Computed values

alpha-manganese pyrovanadate in P-1 / r2SCAN+U / compression modulus: 85 GPa
InAlSbAs in R3m / r2SCAN+rVV10 / compression modulus: 59 GPa
ScTcC2 in R3m / r2SCAN / compression modulus: 262 GPa
Cs2Sr2HfTi2O8F2 in Fmm2 / r2SCAN+rVV10 / compression modulus: 74 GPa
Mg2Ta2Mo3N8 in Cmcm / r2SCAN / compression modulus: 279 GPa
Fe2P in R-3m / r2SCAN / compression modulus: 106 GPa; vs lab value: Fe2P (P-62m): bulk modulus 165 GPa (powder)
CsLa8Zn4Ge3AsO9 in P21/m / r2SCAN / compression modulus: 79 GPa
LaPrHo2Sb2Se2 in I4/mmm / PBEsol / compression modulus: 72 GPa
V3Ge5As in C2 / r2SCAN / compression modulus: 139 GPa
Zn2SnSiN4 in Pc / r2SCAN / compression modulus: 178 GPa
Ag2InGaTe2Se2 in C2 / r2SCAN+rVV10 / compression modulus: 50 GPa
ZrAlSi in Cmcm / r2SCAN / compression modulus: 114 GPa
selenium monosulfide (SeS) in P3221 / r2SCAN / compression modulus: 12 GPa
CsRbSc4Hf6N12 in P2/m / r2SCAN / compression modulus: 171 GPa
Ga4Al12SiAs15 in I-43m / r2SCAN / compression modulus: 74 GPa
Ba24Zr3TcO31Cl in P4mm / r2SCAN / compression modulus: 76 GPa